Computed values

Calculations on RbLaBi intermetallic (I4/mmm, No. 139) with MACE-MPA-0 (machine-learned potential) yield a volume of 43 A^3/atom. With GGA-PBEsol, we obtain for the tantalum tungsten nitride TaW₆N₇ (R-3, No. 148) a volume of 10 A^3/atom. With GGA-PBE, we obtain for Be₄PdZn intermetallic (F-43m, No. 216) a volume of 10 A^3/atom. With GGA-PBEsol, we obtain for NiAgAl₂ intermetallic (R3m, No. 160) ((0001) biaxial strain, ε = -1.5%) a volume of 14 A^3/atom. With GGA-PBEsol, we obtain for GaAlNP (P3m1) (-2% biaxial strain in the (0001) plane) a volume of 15 A^3/atom. With vdW-DF, we obtain for Ga3AlN4 (P-43m) a volume of 12 A^3/atom. With LAK, we obtain for the yttrium nickel germanide YNiGe₃ (Cmmm, No. 65) a volume of 19 A^3/atom. Calculations on SiGe3O8 (Immm) (at 6 GPa) with rigid-ion Morse (force field) yield a volume of 9 A^3/atom. With PET-OMAD-S (machine-learned potential), we obtain for Au2HgSiTe4 (I-42m) a volume of 30 A^3/atom. Calculations on the chromium tungsten nitride CrWN₂ (P-3m1, No. 164) with MACE-MPA-0 (machine-learned potential) yield a volume of 9 A^3/atom. Calculations on the tantalum niobium nitride Ta₃Nb₅N₈ (Pm, No. 6) with PET-OMAD-S (machine-learned potential) yield a volume of 10 A^3/atom. As measured, ThAu2 (P6/mmm) at ambient pressure has a volume of 22.25 Å³/atom (diffraction). Calculations on ThAu₂ intermetallic (P6/mmm, No. 191) (pressure: 3 GPa) with rSCAN yield a volume of 22 A^3/atom. Measurements on unstrained BaTi2O5 (C2) find a volume of 12.70 Å³/atom (293 K, diffraction). With GGA-PBEsol, we obtain for BaTi2O5 (C2) (-1.2% biaxial strain in the (100) plane) a volume of 12 A^3/atom. With GGA-PBEsol, we obtain for Al3BN4 (P3m1) a volume of 9 A^3/atom. With LDA, we obtain for InBPAs (P3m1, No. 156) ((10-10) biaxial strain, ε = -1.6%) a volume of 18 A^3/atom. Calculations on the hafnium tin oxide HfSnO₄ (Cmmm, No. 65) with CHGNet 0.3.0 (machine-learned potential) yield a volume of 13 A^3/atom. Calculations on YScSi2O7 (C2) (+1% biaxial strain in the (001) plane) with CHGNet 0.3.0 (machine-learned potential) yield a volume of 13 A^3/atom. Experiment gives Mn (I-43m) a volume of 12.21 Å³/atom (298 K, diffraction). Calculations on Mn (Fm-3m, No. 225) with r²SCAN yield a volume of 10 A^3/atom. With GGA-PBEsol, we obtain for GeSi₃O₈ (P3m1, No. 156) a volume of 18 A^3/atom. Calculations on Au2CuSn3 (P63/mcm) (+1% biaxial strain in the (0001) plane) with GGA-PBE yield a volume of 23 A^3/atom. Calculations on Mg2Cd3Sn3O8 (C2) with r²SCAN yield a volume of 15 A^3/atom. With GGA-PBEsol, we obtain for Pr2NiTiO6 (Fm-3m) (at 4 GPa) a volume of 11 A^3/atom. As measured, CaTiN2 (Pmmn) has a volume of 13.41 Å³/atom (293 K, diffraction). With r²SCAN, we obtain for the calcium titanium nitride CaTiN₂ (P-6m2, No. 187) a volume of 14 A^3/atom. Calculations on the lead zinc hydride Pb₂ZnH₆ (I4/mmm, No. 139) with PET-MAD-S 1.6 (machine-learned potential) yield a volume of 11 A^3/atom. With RPBE, we obtain for CuPb₄Se₄S₄ (R3m, No. 160) a volume of 30 A^3/atom. In the lab, unstrained VN (Fm-3m) shows a volume of 8.79 Å³/atom (diffraction). With GGA-PBEsol, we obtain for the vanadium nitride VN (P6₃/mmc, No. 194) ((0001) biaxial strain, ε = -1%) a volume of 8 A^3/atom. When unstrained Ag2Te (P21/c) is measured, the volume is 22.58 Å³/atom (295 K, diffraction). With GGA-PBEsol, we obtain for monoclinic Ag₂Te ((001) biaxial strain, ε = +0.75%) a volume of 22 A^3/atom. Experiment gives ZnO (P63mc) a volume of 11.80 Å³/atom (diffraction). With PBE+D3(BJ), we obtain for wurtzite ZnO a volume of 12 A^3/atom. Measurements on Ga2Se3 (Cc) at ambient pressure find a volume of 24.56 Å³/atom (diffraction). Calculations on the gallium selenide Ga₂Se₃ (P6₁22, No. 178) (pressure: 6 GPa) with PET-OMat-S (machine-learned potential) yield a volume of 23 A^3/atom. With PET-OMat-S (machine-learned potential), we obtain for PbSnO₂Se (P4/mmm, No. 123) a volume of 19 A^3/atom. With SevenNet-0 (machine-learned potential), we obtain for Fe3PtPdNi (Amm2) (+1.6% uniaxial strain along [100]) a volume of 13 A^3/atom. With MEAM (force field), we obtain for Co₆Pd intermetallic (C2/m, No. 12) ((100) biaxial strain, ε = -2%) a volume of 12 A^3/atom.